InAsO4 (C2221) by DFT (PBEsol) (remark: doubtful: it relaxed to a cell whose proportions differ from the given one's by over 8%; without LO-TO splitting) → ω_max(Γ) 861 cm⁻¹
Ir3Si2 (P-3m1, no. 164), under biaxial strain of -1% in the (0001) plane by r²SCAN+rVV10 → calculated band gap 0.00 eV
Bi4Ge3O12 (I4/mmm, no. 139) by SCAN → lowest photon energy hν with α ≥ 10 μm⁻¹ 3.924 eV, reflectance R at λ = 589 nm 19.23 %, index of refraction at 589 nm 2.562, optical extinction coefficient at a wavelength of 589 nm 0.000, index of refraction at 193 nm 2.426, optical extinction coefficient at a wavelength of 193 nm 1.522; vs experimental value: Bi4Ge3O12 (I-43d): refractive index 2.15 (quoted scintillator value)
LaTlInYSe4 (P2/m) by DFT (PBEsol) → hole effective mass (harmonic mean over directions) 0.250 mₑ
AlLu4Mg3 (P4/mmm, no. 123), under biaxial strain of -1.2% in the (001) plane by DFT (PBEsol) → average DOS within approximately ±0.2 eV of the Fermi level 0.832 states/eV per atom, strain energy 0.956 meV per atom, half-trace of the in-plane stress tensor (compression negative) -0.454 GPa
GeH3BCl5NSi (P2_1/m, no. 11) by rVV10 → electron effective mass m* 2.30 mₑ
IrFe2Rh6Ti3 (C2/m, no. 12) by PET-OMat-S (machine-learned potential) → min. optical phonon freq. at Γ (imag. as negative) 81.12 cm⁻¹
AuCs2P (Cmcm, no. 63) by SG4 (remark: without LO-TO splitting) → ω_max(Γ) 303 cm⁻¹
thortveitite-type In2Si2O7, -1.6% axial strain in the [001] direction by HSE06+BSE → n(589 nm) with excitonic effects 1.892
CdPb2Br6 (P-31m, no. 162) by SCAN → calculated band gap 3.11 eV
Pt4Ti3 (I4/mmm, no. 139) by WC → average DOS within approximately ±0.2 eV of the Fermi level 0.753 states/eV per atom
C14H12N2Se4 (P-1, no. 2) by HSEsol → average DOS within approximately ±0.4 eV of the Fermi level 0.064 states/eV per atom
TlI-type SnS, under biaxial strain of +3% in the (001) plane by HSE06 hybrid DFT → calculated minimum direct band gap 1.254 eV, strain energy 6.769 meV per atom, half-trace of the in-plane stress tensor (compression negative) 1.366 GPa; vs experimental value: unstrained SnS (alpha-SnS, orthorhombic Pnma): smallest direct gap 1.39 eV (single crystal, 27 K, spectroscopic ellipsometry)
C5H12N2S (P2_1/c, no. 14), under 0.5 GPa by HSE06+D3(BJ) (remark: doubtful: the cell isn't fully relaxed) → calculated minimum direct band gap 5.171 eV, hole effective mass (harmonic mean over directions) 3.314 mₑ
Al5IrFe4 (P4/mmm, no. 123) by PET-OMat-S (machine-learned potential) → bulk modulus 178 GPa
Sn2Ge3Se2Te3 (Imm2) by r2SCAN meta-GGA (remark: doubtful: the gap is so narrow that the bands may be crossed or inverted) → calculated minimum direct band gap 0.154 eV